Simulation summary

We ran hybrid DFT (HSE06) on D019 Ni3In (+4.5% biaxial strain in the (11-20) plane) (remark: doubtful) and found that its lowest optical-branch frequency at the BZ center (negative for an imaginary mode) is -542.7 1/cm. We ran MACE-MPA-0 (machine-learned potential) on CoMn3B2 (Fmm2) and found that its lowest optical-branch frequency at the BZ center (negative for an imaginary mode) is 165.2 1/cm. When trigonal BaSrAl2Ga2O8 (P-3) (-0.5% biaxial strain in the (0001) plane) is calculated with DFT (r2SCAN), the lowest optical-branch frequency at the BZ center (negative for an imaginary mode) is 79.43 1/cm, the direction-averaged optical dielectric constant is 3.070, the directionally averaged long-wavelength refractive index is 1.752 and the birefringence (n_e − n_o) is -0.042. When Ba2BiTaO6 (C2/m) is calculated with DFT (r2SCAN), the lowest optical-branch frequency at the BZ center (negative for an imaginary mode) is 57.09 1/cm, the direction-averaged optical dielectric constant is 5.138 and the directionally averaged long-wavelength refractive index is 2.267. When trigonal Sn3Ge2Si (P3m1) is calculated with DFT (r2SCAN), the lowest optical-branch frequency at the BZ center (negative for an imaginary mode) is 44.43 1/cm, the direction-averaged lattice contribution to the thermal conductivity at 300 K is 37.09 W/(m K), the phonon thermal conductivity κ_ph in the plane normal to c at 300 K is 37.99 W/(m K), the κ_L along the c axis at 300 K is 35.30 W/(m K) and the κ_l,avg (300 K, no isotope scattering) is 40.88 W/(m K). When LaHgBiO (P4/nmm) is calculated with DFT (r2SCAN), the lowest optical-branch frequency at the BZ center (negative for an imaginary mode) is 28.28 1/cm. We ran DFT (PBEsol) on hexagonal CrSi2 and found that its lowest optical-branch frequency at the BZ center (negative for an imaginary mode) is 205.4 1/cm, its direction-averaged lattice contribution to the thermal conductivity at 300 K is 25.30 W/(m K), its phonon thermal conductivity κ_ph in the plane normal to c at 300 K is 22.63 W/(m K), its κ_L along the c axis at 300 K is 30.63 W/(m K) and its κ_l,avg (300 K, no isotope scattering) is 26.78 W/(m K). As measured, it has a thermal conductivity of 10.2 W/(m K) (300 K, bulk sample), a thermal conductivity of 10.5 W/(m K) (single crystal, in the basal plane, 300 K, less the electrons' part) and a thermal conductivity of 14.5 W/(m K) (single crystal, along c, 300 K, less the electrons' part). We ran hybrid DFT (HSE06) on rhombohedral Sr3Zn3BiAs2H3 (R3) (at 10 GPa) and found that its lowest optical-branch frequency at the BZ center (negative for an imaginary mode) is 80.59 1/cm. We ran DFT (PBEsol) on orthorhombic Rb2InBi (Cmcm) and found that its lowest optical-branch frequency at the BZ center (negative for an imaginary mode) is -47.27 1/cm. When cubic Mg3Cd (Fm-3m) (on the lattice of Mg3Nd) is calculated with hybrid DFT (HSE06), the lowest optical-branch frequency at the BZ center (negative for an imaginary mode) is 64.16 1/cm. We ran BLYP+D3 on monoclinic Al2S2ClBr (Cm) and found that its lowest optical-branch frequency at the BZ center (negative for an imaginary mode) is 62.48 1/cm. We ran DFT (r2SCAN) on orthorhombic Nb4Au (Fmmm) and found that its lowest optical-branch frequency at the BZ center (negative for an imaginary mode) is 42.46 1/cm. When orthorhombic V5Cu (Cmmm) is calculated with PET-OMat-S (machine-learned potential), the lowest optical-branch frequency at the BZ center (negative for an imaginary mode) is 124.5 1/cm. When hexagonal ZrPt3Si2 (P6/mmm) is calculated with hybrid DFT (HSE06), the lowest optical-branch frequency at the BZ center (negative for an imaginary mode) is -78.44 1/cm. When tetragonal Mo2Ge (P4/nmm) is calculated with DFT (r2SCAN), the lowest optical-branch frequency at the BZ center (negative for an imaginary mode) is 103.4 1/cm. When orthorhombic InGa2N2As (Imm2) (+1.5% biaxial strain in the (001) plane) is calculated with MACE-MPA-0 (machine-learned potential) (remark: doubtful: it relaxed to a cell whose proportions differ from the given one's by over 8%), the lowest optical-branch frequency at the BZ center (negative for an imaginary mode) is 63.94 1/cm.